1. Ni (space group Fm-3m), -1% biaxial strain in the (111) plane: DFT-PBEsol lattice constant a 3.445 Å, density 9.536 g/cm³, mean distance to the nearest neighbour 2.423 Å, shortest distance from Ni to its first shell of neighbours 2.423 Å, longest distance from Ni to its first shell of neighbours 2.449 Å, strain normal to the (111) plane 0.594 %; vs measured: unstrained Ni (Fm-3m): a = 3.52 Å, density = 8.902 g/cm³ (99.95% pure)
2. NbBiBa2O6 (space group P4/mmm): r2SCAN+D3(BJ)-ATM formation energy -2.59 eV/atom
3. ditungsten carbide (W2C) (space group P-31m), (0001) in-plane biaxial strain of -1.5%: DFT-r2SCAN density of states within about 0.2 eV of the Fermi level 0.558 states/eV per atom, energy relative to the unstrained cell 9.340 meV/atom, mean in-plane stress, positive in tension -7.729 GPa
4. W3TaS2Se6 (space group Pm): r2SCAN+rVV10 density of states within about 0.4 eV of the Fermi level 0.235 states/eV per atom
5. Ti4Ni4GeSi3 (space group Pm), at 4 GPa: DFT-PBEsol longest distance from Ge to its first shell of neighbours 2.615 Å, change in volume -2.078 %
6. PbSnSTe (space group Pmn2_1), (010) in-plane biaxial strain of -3%: DFT (LDA) computed band gap 0.00 eV
7. AgGdBaTe3 (space group Cmcm): PBE+U net magnetic moment 1.17 μB/atom
8. magnesium tin nitride (MgSnN2) (space group R3m): DFT-PBEsol volume 14.1 Å³/atom
9. Ti3SrBa2O9 (space group Cm), (001)-plane biaxial strain: +1%, cell clamped out of plane: rigid-ion Morse (force field) (remark: doubtful) energy relative to the unstrained cell 3.164 meV/atom, mean in-plane stress, positive in tension 3.935 GPa
10. Pb3Eu (space group P4/mmm): DFT-r2SCAN volume 29.7 Å³/atom; vs measured: Pb3Eu (Pm-3m): volume = 29.74 Å³/atom (diffraction)
11. TaSi4C5 (space group R3m): PET-MAD-S 1.6 (machine-learned potential) volume 11.1 Å³/atom
12. NiTaGeSi (space group Pmn2_1): PET-OMat-S (machine-learned potential) formation energy -0.18 eV/atom
13. MoTiSi (space group P-62m): DFT-PBE density of states within about 0.2 eV of the Fermi level 0.922 states/eV per atom
14. MgSi2 (space group R-3m): DFT-PBE density of states within about 0.2 eV of the Fermi level 0.268 states/eV per atom, mean Fermi velocity 7.838 10⁵ m/s
15. calcium hydride chloride (CaHCl), 2D sheet: DFT-PBEsol ionization energy 6.37 eV
16. SnPb (space group R-3m), (10-10) in-plane biaxial strain of -1.5%: DFT (LDA) density of states within about 0.2 eV of the Fermi level 0.490 states/eV per atom, mean Fermi velocity 14.23 10⁵ m/s, mean in-plane stress, positive in tension -0.772 GPa
17. MnGaAlS4, sheet, +1.5% uniaxial strain in its plane, at right angles to a shortest lattice vector: DFT-PBE net magnetic moment 0.64 μB/atom
18. Ti2NiMnO6 (space group R3), under +3.38% shear between [11-20] and [0001]: HSEsol computed band gap 2.56 eV
19. MoHfSi (space group F-43m): DFT-PBE lowest optical phonon at the zone centre (negative if imaginary) 123.4 cm⁻¹
20. Ga3AlAsSb3 (space group R3m): PET-MAD-S 1.6+D3(BJ) (machine-learned potential) volume 26.9 Å³/atom
21. InGa2P3 (space group Imm2), +1% biaxial strain in the (001) plane: HSE06@PBE computed smallest direct gap 2.035 eV
22. VTaCSi (space group R3m): MS2 density of states within about 0.2 eV of the Fermi level 0.881 states/eV per atom, mean Fermi velocity 3.525 10⁵ m/s
23. L12 Co3Ti (space group Pm-3m): DFT-PBE (remark: without LO-TO splitting) highest zone-center phonon frequency 283 cm-1
24. Cr2Nb3N5 (space group C2/m): DFT-PBE net magnetic moment 0.51 μB/atom
25. Ni10Zn3Si3 (space group Amm2): DFT-PBEsol volume 10.9 Å³/atom
26. PdCo8Fe3 (space group P2/m), (010) in-plane biaxial strain of -1%: DFT-PBEsol volume 10.9 Å³/atom
27. Al4Sb3P (space group P-43m), lattice fixed to that of Ga4Sb3P: DFT-r2SCAN Poisson's ratio (Hill average) 0.275, longitudinal speed of sound in a polycrystal 5.396 km/s, transverse speed of sound in a polycrystal 3.005 km/s, elastic Debye temperature 334.1 K
28. TiHfN2 (space group P-6m2): DFT-PBEsol lowest optical phonon at the zone centre (negative if imaginary) 190.1 cm⁻¹
29. Mg3Pb3Zn2S8 (space group C2/m): DFT-r2SCAN hole mass (harmonic mean over directions) 0.384 m_e
30. WTaGe2Si2 (space group C2/m), (010) in-plane biaxial strain of +3%: DFT-PBE (remark: doubtful: the k-mesh, or the interpolation on it, may be too coarse) density of states within about 0.2 eV of the Fermi level 0.282 states/eV per atom
31. WSSe, 2D sheet, lattice fixed to that of TiSSe: DFT-PBE (remark: doubtful) electron affinity 4.81 eV
32. Fe4K2GeO9 (space group C2): DFT-r2SCAN net magnetic moment 0.00 μB/atom